Simulation summary

MEAM (force field) gives the Fe-Co compound FeCo3 (Pm-3m) an average volume per atom of 11 Å³ per atom.
r2SCAN meta-GGA gives ZnSe (P3m1) an average volume per atom of 23 Å³ per atom. Measurements on ZnSe (F-43m) find a volume of 22.55 Å³/atom (diffraction).
LAK predicts that the Ta-Ru compound TaRu3 (Pm-3m) (+1% uniaxial strain along [110]) has an average volume per atom of 15 Å³ per atom.
r2SCAN meta-GGA predicts that In2Ge2O7 (Fd-3m) (+1% biaxial strain in the (001) plane) has an average volume per atom of 11 Å³ per atom. Experiment gives unstrained In2Ge2O7 (C2/m) a volume of 12.73 Å³/atom (300 K, diffraction).
DFT (PBE) gives NaLi2CuTiSe4 (P-42m) an average volume per atom of 25 Å³ per atom.
MACE-MPA-0 (machine-learned potential) gives potassium zinc lutetium hydride (KZnLuH6) (P3m1) an average volume per atom of 10 Å³ per atom.
MACE-MPA-0 (machine-learned potential) predicts that the Co-Ni-Cu compound Co2NiCu2 (Imm2) has an average volume per atom of 11 Å³ per atom.
PET-OMAD-S (machine-learned potential) predicts that Pb6Sn2Se7Te (Pm) has an average volume per atom of 29 Å³ per atom.
PET-OMAD-S (machine-learned potential) predicts that ordered K0.5Na0.5MgAs (P4mm) (+3% biaxial strain in the (100) plane) has an average volume per atom of 26 Å³ per atom.
PBE+D3(BJ) gives hafnium tin sulfide (HfSnS4) (P-3m1) an average volume per atom of 22 Å³ per atom.
PBE+U gives cesium rubidium manganese fluoride (CsRbMnF4) (Pna21) an average volume per atom of 21 Å³ per atom.
DFT-LDA gives copper cadmium tin oxide (Cu2CdSnO4) (P-3m1) an average volume per atom of 14 Å³ per atom.